* Al1 As1 Ga1 Sb1 (P3m1, trigonal): LDA elastic stiffness coefficient c33 135.3 GPa, elastic stiffness coefficient c44 28.11 GPa
* C1 Ge3 (P63mc, hexagonal): GFN1-xTB (tight binding) elastic stiffness coefficient c33 205.5 GPa, elastic stiffness coefficient c44 35.59 GPa, Hill-averaged Poisson ratio 0.350, theoretical Vickers hardness (H_v, empirical model) 4.777 GPa, longitudinal wave speed c_L in a polycrystal 5.168 km s⁻¹, polycrystalline transverse sound velocity 2.481 km s⁻¹
* C2 K2 Pt1 (P-3m1, trigonal): PBE elastic stiffness coefficient c33 325.3 GPa, elastic stiffness coefficient c44 5.67 GPa, Hill-averaged Poisson ratio 0.299
* Hg1 Si1 Te4 Zn1 (I-4, tetragonal): PBE elastic stiffness coefficient c33 35.43 GPa, elastic stiffness coefficient c44 20.56 GPa
* Mg2 O6 Si1 Sn1 (R3, rhombohedral): PBE elastic stiffness coefficient c33 248.2 GPa, elastic stiffness coefficient c44 70.48 GPa, Hill-averaged Poisson ratio 0.260, longitudinal wave speed c_L in a polycrystal 7.622 km s⁻¹, polycrystalline transverse sound velocity 4.341 km s⁻¹, Debye temperature from elastic constants 660.1 K
* Al1 N2 Y1 (P-6m2, hexagonal): LDA elastic stiffness coefficient c33 319.6 GPa, elastic stiffness coefficient c44 121.7 GPa
* Hf1 N3 Nb1 Zr1 (P3m1, trigonal): PBE elastic stiffness coefficient c33 425.7 GPa, elastic stiffness coefficient c44 195.0 GPa
* ordered AlAs0.5Sb0.5 (P-4m2, tetragonal), at the lattice parameters of Ga2AsSb: PBE elastic stiffness coefficient c33 85.60 GPa, elastic stiffness coefficient c44 41.50 GPa, Hill-averaged Poisson ratio 0.255, longitudinal wave speed c_L in a polycrystal 5.097 km s⁻¹, polycrystalline transverse sound velocity 2.923 km s⁻¹, Debye temperature from elastic constants 322.9 K
* YScAlN3 (P3m1), on the lattice of YScGaN3: PBEsol elastic stiffness coefficient c33 387.4 GPa, elastic stiffness coefficient c44 113.2 GPa, Hill-averaged Poisson ratio 0.255, longitudinal wave speed c_L in a polycrystal 8.103 km s⁻¹, polycrystalline transverse sound velocity 4.649 km s⁻¹, Debye temperature from elastic constants 679.3 K
* Al1 Ga1 In2 N4 (P-42m, tetragonal): PBE elastic stiffness coefficient c33 210.1 GPa, elastic stiffness coefficient c44 104.9 GPa, Hill-averaged Poisson ratio 0.284, theoretical Vickers hardness (H_v, empirical model) 11.32 GPa, longitudinal wave speed c_L in a polycrystal 6.493 km s⁻¹, polycrystalline transverse sound velocity 3.565 km s⁻¹
* alpha-Ti (P63/mmc): PBE elastic stiffness coefficient c33 188.0 GPa, elastic stiffness coefficient c44 43.10 GPa, intraband plasma frequency ω_p (isotropic average) 3.798 eV, basal-plane Drude plasma energy ħω_p 3.769 eV, ω_p ∥ c 3.855 eV, orientation-averaged ρλ product 11.78 10⁻¹⁶ Ω m²; vs experimental value: C33 = 181 GPa (hcp alpha, single crystal, ultrasonic), C44 = 47 GPa (hcp alpha, single crystal, ultrasonic), plasma energy = 2.52 eV (Drude fit by eye to infrared optical constants)
* InGaSe2 (P-6m2): PBE+D3(BJ) elastic stiffness coefficient c33 35.92 GPa, elastic stiffness coefficient c44 9.08 GPa